Computed values

C10H10Cl4N2Pt (#12) (at a pressure of 1.5 GPa) was studied in HSE06+D3(BJ), where its calculated direct gap E_g,dir equals 2.120 eV.
MgPbSe2 (C2/m) was studied in MS0, where its calculated direct gap E_g,dir equals 1.730 eV.
Within HSE12, Au1 Bi1 O1 Se1 (#129) (same cell size and shape as AgBiOSe) is found to have a calculated direct gap E_g,dir of 1.129 eV.
GaSe2 (gallium selenide) (#1) (under uniaxial strain of +0.8% in the [100] direction) was studied in SCAN, where its calculated direct gap E_g,dir equals 0.951 eV.
Within vdW-DF3-opt1, PbIn2Te4 (I422) is found to have a calculated direct gap E_g,dir of 0.729 eV.
C14H8Hg2I4S6 (#2) (+2.25% isotropic strain within the (001) plane) was studied in rVV10, where its calculated direct gap E_g,dir equals 1.742 eV.
Within r2SCAN meta-GGA, MgZn7S8 (magnesium zinc sulfide) (#121) is found to have a calculated direct gap E_g,dir of 2.852 eV.
Within HISS, C7H9NO2S (#1) (at a pressure of 2 GPa) is found to have a calculated direct gap E_g,dir of 5.265 eV.
Within WC, chalcopyrite AgGaSe2 is found to have a calculated direct gap E_g,dir of 0.234 eV. As measured, it has a band gap of 1.8 eV (powder, optical band gap).
Within HSE06+D3(BJ), TeO2H2 (P4/mmm) (on the lattice of TeO2F2) is found to have a calculated direct gap E_g,dir of 3.230 eV and a median optical transition energy of 11.01 eV.
Within rVV10, C5H5BO4 (#14) (-1.2% isotropic strain within the (001) plane) is found to have a calculated direct gap E_g,dir of 2.368 eV.
Within HSE06+D3, C2H3AgClN (P21/m) is found to have a calculated direct gap E_g,dir of 4.574 eV.
Within GLLB-SC, Cl1 Ge1 I1 (#62) (same cell size and shape as SnClI) is found to have a calculated direct gap E_g,dir of 3.632 eV.
Within DSH, gamma-nitrogen (N) is found to have a calculated direct gap E_g,dir of 14.73 eV. When N2 (Pa-3) is measured, the optical gap is 8.5 eV (film, 6 K, VUV absorption).
Within evGW@r2SCAN, Cu1 Ga1 P2 Se6 (#163) (same cell size and shape as AgGaP2Se6) is found to have a calculated direct gap E_g,dir of 1.199 eV.
In4GaAs5 (indium gallium arsenide) (#82) was studied in r2SCAN0, where its calculated direct gap E_g,dir equals 1.365 eV. Measurements on In0.8Ga0.2As (alloy, zinc blende, F-43m) find a band gap of 0.52 eV (film, 300 K, photoluminescence).
Within SCAN0, Al3AuO6 (aluminum gold oxide) (#2) (at a pressure of 6 GPa) is found to have a calculated direct gap E_g,dir of 4.796 eV.
monoclinic ZrO2 (#14) was studied in evGW@r2SCAN, where its calculated direct gap E_g,dir equals 5.917 eV. In experiments on it, the smallest direct gap is 5.3 eV (monoclinic, electron energy loss spectroscopy).
CaSn4Se5 (calcium tin selenide) (#166) ([0001]–[11-20] shear strain: +2.4%) was studied in r2SCAN meta-GGA (remark: doubtful: the gap is so narrow that the bands may be crossed or inverted), where its calculated direct gap E_g,dir equals 0.125 eV.
Within TASK, KZn4P3 (potassium zinc phosphide) (#166) is found to have a calculated direct gap E_g,dir of 1.490 eV.
Within GW (G₀W₀@r2SCAN), InAlB2N4 (P3m1) is found to have a calculated direct gap E_g,dir of 2.110 eV and a median optical transition energy of 9.841 eV.
Ne (#194) was studied in rVV10, where its calculated direct gap E_g,dir equals 11.62 eV. Measurements on Ne (solid, Fm-3m) find a band gap of 21.69 eV (0 K).
Within HSE06 hybrid DFT, S4 Si1 Zr1 (#141) is found to have a calculated direct gap E_g,dir of 2.707 eV, a Hill shear modulus of 44.04 GPa, a Hill-averaged Young's modulus of 113.3 GPa, an elastic tensor component C11 of 142.9 GPa, an elastic tensor component C12 of 30.63 GPa and an elastic tensor component C13 of 62.64 GPa.
S4 Sb4 Si3 Sn1 (#1) (same cell size and shape as SnSi3As4S4) was studied in TASK, where its calculated direct gap E_g,dir equals 1.069 eV.
C6H2Cl4 (P21/c) was studied in M05-2X, where its calculated direct gap E_g,dir equals 7.325 eV.
Within HSE06 hybrid DFT, PbZrO3 (lead zirconium oxide) (#87) (at a pressure of 5 GPa) is found to have a calculated direct gap E_g,dir of 2.949 eV.
Within HISS, C4H6N4O3Se2 (#2) is found to have a calculated direct gap E_g,dir of 4.625 eV.
Within DFT (PBEsol), NaInS2 (sodium indium sulfide) (#166) is found to have a calculated direct gap E_g,dir of 2.003 eV.
N2 Nb1 O4 Sr2 Ta1 (#103) was studied in DD-RSH-CAM, where its calculated direct gap E_g,dir equals 3.467 eV.
Within HSEsol, Li6AsBi (P-6m2) is found to have a calculated direct gap E_g,dir of 1.656 eV and a directionally averaged hole effective mass (harmonic mean) of 0.310 m_0.
Within HSE06+D3(BJ), C4H5N3O5 (#2) is found to have a calculated direct gap E_g,dir of 3.728 eV.
Ge4 Pb1 Si10 Sn1 (#38) was studied in evGW@r2SCAN, where its calculated direct gap E_g,dir equals 0.925 eV.